Experiment gives Sb2Se3 (Pnma) a volume of 27.09 Å³/atom (diffraction). At the SevenNet-l3i5+D3(BJ) (machine-learned potential) level, orthorhombic Sb2Se3 (space group No. 62) shows a volume of 26.4 Å³ per atom.
According to PBEsol, tetragonal Rb4AlGa3O8 (space group No. 115) has a volume of 17.7 Å³ per atom.
According to PBEsol, orthorhombic Ga3Al2Sb5 (space group No. 44) has a volume of 28.9 Å³ per atom.
According to PBEsol, orthorhombic As3N5 (space group No. 44) has a volume of 11.4 Å³ per atom.
At the WC level, zinc-blende MgSe (space group F-43m) shows a volume of 26.2 Å³ per atom.
According to MACE-MPA-0 (machine-learned potential), monoclinic Mg9Zn2CdO12 (space group No. 12) has a volume of 10.1 Å³ per atom.
According to PET-MAD-S 1.6+D3(BJ) (machine-learned potential), rhombohedral WSTe (space group No. 160) has a volume of 21.1 Å³ per atom.
According to PBE, orthorhombic Ti2TaNi3Ge3 (space group No. 38) has a volume of 14.2 Å³ per atom.